compound  symmetry  case  functional  remark  result  experiment
PbOsF₆  R-3  -  BEEF-vdW  -  density of states N(E) averaged over approximately E_F ± 0.2 eV 0.731 states/eV per atom; spin polarisation near the Fermi level -100 %; largest atomic spin magnetic moment 1.586 Bohr magnetons  -
PtAl  C2/m  -  MS-PBEl  -  mean atomic volume 15 Å³ per atom  -
MgZn3O4  I-42m  +1% uniaxial strain along [100], other dimensions held  PBEsol  -  total energy per atom referenced to zero strain 0.219 meV atom⁻¹; σ_uniaxial (tensile > 0) 1.635 GPa  -
La₂Ag₂SbP  P-6m2  -  PET-OMat-S (machine-learned potential)  -  ΔE_f -0.8 eV atom⁻¹  -
CaHgNi₄  F-43m  -  HSEsol  doubtful: the run may have ended in a false, metastable or unconverged electronic or spin state  net magnetization 0.3 Bohr magnetons per atom  -
BaLaCoS₄  I4mm  -  mBEEF  -  ΔE_f -1.6 eV atom⁻¹  -
In₂GaAlAsP₃  Cm  -  HSE06  -  average distance from As to its 4 nearest neighbors 2.504 Å; average distance from P to its 4 nearest neighbors 2.478 Å  -
infinite-layer SrCuO₂  -  -  BLYP  -  density of states N(E) averaged over approximately E_F ± 0.2 eV 0.200 states/eV per atom; average electron speed at the Fermi level 6.258 10⁵ m/s  -
In₂AlP₂As  P3m1  -  PET-OMat-S (machine-learned potential)  -  ΔE_f -0.3 eV atom⁻¹  -
InGa₃P₃Sb  R3m  +0.5% biaxial strain in the (0001) plane  GFN1-xTB (tight binding)  -  softest optical mode frequency at q = 0 (negative if unstable) 33.56 cm⁻¹  -
ZrSiC2  P3m1  -  PBEsol  without LO-TO splitting  maximum zone-center phonon frequency (no LO-TO splitting) 766 cm⁻¹  -
CaLaPd  Cmcm  -  vdW-DF-cx  -  density of states N(E) averaged over approximately E_F ± 0.2 eV 0.897 states/eV per atom  -
PtRuNi₂Si₂  P4mm  -  r2SCAN  -  a-axis length 3.500 Å; lattice constant c 6.030 Å; D_calc 10.56 g/cm^3; mean distance to the closest neighbouring atom 2.325 Å; average distance from Pt to its 13 nearest neighbors 2.752 Å  -
Nb₂Ge₃  I4/mmm  on the lattice of W2Ge3  r2SCAN  -  ρ_ph(300 K) in the ab plane 62.10 micro-ohm cm; phonon contribution to the c-axis resistivity at 300 K 23.84 micro-ohm cm; e-ph coupling constant 0.648; electron MFP at 300 K 4.574 nm  -
CsGeFBr2  P21/m  -  r2SCAN  doubtful  average electron effective mass 0.58 m_e  -
K2HgSnSSe3  Cm  -  r2SCAN  -  ΔE_f -0.8 eV atom⁻¹  -
In₄PSb₃  R3m  -  PBEsol  -  ΔE_f -0.1 eV atom⁻¹  -
ZrTiNi₂Ge₄  P4mm  at 10 GPa  PBEsol+DMFT  -  calculated band gap 0.0 eV  -
ZrRu₂Si  Fm-3m  at 3 GPa  LC-ωPBE  -  calculated direct band gap 5.221 eV  -
Sr₂ZrTiO₆  C2/m  -1.6% biaxial strain in the (001) plane  r²SCAN+D3(BJ)-ATM  -  softest optical mode frequency at q = 0 (negative if unstable) 77.45 cm⁻¹; average ε_∞ 4.837; orientationally averaged refractive index in the long-wavelength limit 2.199  -
Mg₂NiAu₃  R-3m  -  EAM (force field)  -  softest optical mode frequency at q = 0 (negative if unstable) 44.49 cm⁻¹  -
Mg₂Zn₃S₄Se  I-4m2  -  PBEsol  -  softest optical mode frequency at q = 0 (negative if unstable) 53.24 cm⁻¹; average ε_∞ 5.398; orientationally averaged refractive index in the long-wavelength limit 2.323; double refraction (n_e − n_o) -0.036  -
MgCd2BeSe4  Pm  -  PET-MAD-S 1.6 (machine-learned potential)  -  softest optical mode frequency at q = 0 (negative if unstable) 35.14 cm⁻¹  -
In₄GaP₂Sb₃  R3m  +0.8% biaxial strain in the (0001) plane  r2SCAN  -  mean atomic volume 30 Å³ per atom  -
TaV₂SiC₄  P3m1  +1% biaxial strain in the (10-10) plane  PET-OMat-S (machine-learned potential)  -  softest optical mode frequency at q = 0 (negative if unstable) 63.05 cm⁻¹  -
Ag₃Sc₂InSe₆  C2/m  -  PET-OMat-S (machine-learned potential)  -  arithmetic mean of the Voigt and Reuss shear moduli 12.08 GPa; E_VRH 33.29 GPa; ω_max(Γ) of the simulation cell 262.2 cm⁻¹; E_mix (ref. AgScSe₂ and AgInSe₂, both R-3m) 13.46 meV atom⁻¹; Poisson's ratio (Voigt–Reuss–Hill average) 0.378; longitudinal wave velocity of the polycrystalline aggregate 3.505 km/s  -
potassium hexafluorobromate (KBrF₆)  R-3  -  PBEsol  without LO-TO splitting  maximum zone-center phonon frequency (no LO-TO splitting) 556 cm⁻¹  highest zone-centre phonon 566 cm⁻¹ (powder, Raman spectroscopy at room temperature)
CaNiMnGe₂  I-4m2  -  r2SCAN  -  softest optical mode frequency at q = 0 (negative if unstable) 89.02 cm⁻¹  -
tin disulfide (SnS₂)  P4₂/nmc  -  r²SCAN+D3(BJ)  -  D_calc 3.922 g/cm^3; mean distance to the closest neighbouring atom 2.413 Å; a-axis length 3.757 Å; lattice constant c 10.97 Å; average Sn-site bond length (4 nearest neighbors) 2.413 Å  SnS2 (P-3m1): density 4.5 g/cm³ (288 to 298 K)
PtO₂F  C222₁  -  PBEsol  -  softest optical mode frequency at q = 0 (negative if unstable) 77.16 cm⁻¹  -
In2SSe2  I41md  -  optB86b-vdW  -  direction-averaged hole mass m_h (harmonic mean) 0.463 m_e  -
HfZr3Al4  Cm  -  PBEsol  -  Θ_D (elastic) 424.0 K  -